CaYAl8 (space group Cmmm), -1.2% uniaxial strain along [010] by PBE → D(E) averaged from about 0.2 eV below to about 0.2 eV above EF 0.552 states/eV per atom, E_strain 0.714 meV atom⁻¹, uniaxial stress (+ tensile, − compressive) -0.723 GPa
LiIrGa2 (space group Fm-3m), +1.5% biaxial strain in the (001) plane by PBEsol → D(E) averaged from about 0.2 eV below to about 0.2 eV above EF 0.390 states/eV per atom, average electron speed at the Fermi level 8.055 10⁵ m/s, E_strain 1.221 meV atom⁻¹, avg. in-plane stress (+ = tension) 1.171 GPa
ZrTiN2 (space group P4/mmm) by PBE → D(E) averaged from about 0.2 eV below to about 0.2 eV above EF 0.407 states/eV per atom, average electron speed at the Fermi level 7.451 10⁵ m/s
SrMgCuBi2 (space group #156) by LAK → D(E) averaged from about 0.2 eV below to about 0.2 eV above EF 0.470 states/eV per atom
RuCoNiAl6 (space group #156) by PBEsol → D(E) averaged from about 0.2 eV below to about 0.2 eV above EF 0.513 states/eV per atom
CoAuSi2 (space group #31) by PBE → D(E) averaged from about 0.2 eV below to about 0.2 eV above EF 0.376 states/eV per atom
MnFePd6 (space group #123), same cell size and shape as MnFeNi6 by PBEsol → D(E) averaged from about 0.2 eV below to about 0.2 eV above EF 0.778 states/eV per atom, spin polarisation near the Fermi level -0.13 %, max. atomic spin moment ms 3.182 μB
PtHgSb3 (space group #107) by LDA → D(E) averaged from about 0.2 eV below to about 0.2 eV above EF 0.540 states/eV per atom
rutile-type RuO2, -3.6% biaxial (001) strain at constant perpendicular cell length by PBEsol → D(E) averaged from about 0.2 eV below to about 0.2 eV above EF 0.496 states/eV per atom, E_strain 55.05 meV atom⁻¹, avg. in-plane stress (+ = tension) -25.33 GPa
NiAgSnSb (space group Pmn21) by LDA → D(E) averaged from about 0.2 eV below to about 0.2 eV above EF 0.531 states/eV per atom
IrCu (space group #65) by PBE → D(E) averaged from about 0.2 eV below to about 0.2 eV above EF 1.040 states/eV per atom, average electron speed at the Fermi level 4.092 10⁵ m/s
HfVN2 (space group #187) by PBE → D(E) averaged from about 0.2 eV below to about 0.2 eV above EF 0.462 states/eV per atom
WMoIrAg (space group #25) by rSCAN → D(E) averaged from about 0.2 eV below to about 0.2 eV above EF 0.635 states/eV per atom, average electron speed at the Fermi level 4.212 10⁵ m/s
TaWS2Te2 (space group #8), uniaxial [010] strain of +2% by optB88-vdW → D(E) averaged from about 0.2 eV below to about 0.2 eV above EF 0.611 states/eV per atom
Ca6BiSiN2 (space group #225) by r2SCAN+SOC → D(E) averaged from about 0.2 eV below to about 0.2 eV above EF 0.509 states/eV per atom
Ru6Ge2Si (space group #174), +0.5% (0001) biaxial strain by r2SCAN → D(E) averaged from about 0.2 eV below to about 0.2 eV above EF 0.717 states/eV per atom
Ag6SnBi (space group #25) by r2SCAN → D(E) averaged from about 0.2 eV below to about 0.2 eV above EF 0.236 states/eV per atom
P (space group #64) by LDA → D(E) averaged from about 0.2 eV below to about 0.2 eV above EF 0.052 states/eV per atom
ZrVSiGe (space group #25) by PBE → D(E) averaged from about 0.2 eV below to about 0.2 eV above EF 0.545 states/eV per atom
WZrSb2Cl2 (space group #187) by SCAN → D(E) averaged from about 0.2 eV below to about 0.2 eV above EF 0.461 states/eV per atom
L10 FePt by WC → D(E) averaged from about 0.2 eV below to about 0.2 eV above EF 0.633 states/eV per atom, average electron speed at the Fermi level 5.277 10⁵ m/s, spin polarisation near the Fermi level -37.00 %, max. atomic spin moment ms 2.914 μB [experimental value: ordered moment 2.8 μB (for Fe, by neutron diffraction, on a bulk sample)]
Pb2HfNbO6 (space group #123), +1.2% (110) biaxial strain by PBEsol → D(E) averaged from about 0.2 eV below to about 0.2 eV above EF 0.366 states/eV per atom, E_strain 2.933 meV atom⁻¹, avg. in-plane stress (+ = tension) 3.128 GPa
ScAuGa (space group #186) by AM05 → D(E) averaged from about 0.2 eV below to about 0.2 eV above EF 0.682 states/eV per atom
NbGa2 (space group #191) by r2SCAN → D(E) averaged from about 0.2 eV below to about 0.2 eV above EF 0.501 states/eV per atom, average electron speed at the Fermi level 4.607 10⁵ m/s
Si3GeSn2 (space group Imm2), -1.5% uniaxial strain along [010] by PBEsol → D(E) averaged from about 0.2 eV below to about 0.2 eV above EF 0.073 states/eV per atom, E_strain 1.816 meV atom⁻¹, uniaxial stress (+ tensile, − compressive) -1.584 GPa
CoCu2 (space group #139), +2% (110) biaxial strain by r2SCAN → D(E) averaged from about 0.2 eV below to about 0.2 eV above EF 0.626 states/eV per atom, average electron speed at the Fermi level 4.534 10⁵ m/s, spin polarisation near the Fermi level -56.45 %, max. atomic spin moment ms 1.868 μB
WMo2C3 (space group #187) by LDA → D(E) averaged from about 0.2 eV below to about 0.2 eV above EF 0.193 states/eV per atom
W2VN3 (space group #174) by optB88-vdW → D(E) averaged from about 0.2 eV below to about 0.2 eV above EF 0.763 states/eV per atom
HfSeTe (space group #187) by revPBE → D(E) averaged from about 0.2 eV below to about 0.2 eV above EF 0.319 states/eV per atom
Li2BiAsO6 (space group #83) by WC (remark: doubtful) → D(E) averaged from about 0.2 eV below to about 0.2 eV above EF 0.138 states/eV per atom
PtCoSi (space group #216) by r2SCAN → D(E) averaged from about 0.2 eV below to about 0.2 eV above EF 0.436 states/eV per atom, average electron speed at the Fermi level 6.665 10⁵ m/s, Hill-averaged shear modulus GH 83.78 GPa, Hill-averaged Young's modulus 223.1 GPa, elastic stiffness coefficient c11 385.7 GPa, elastic stiffness coefficient c12 138.4 GPa
HfCoIr2Si4 (space group #6), +1.5% (001) biaxial strain by PBE → D(E) averaged from about 0.2 eV below to about 0.2 eV above EF 0.351 states/eV per atom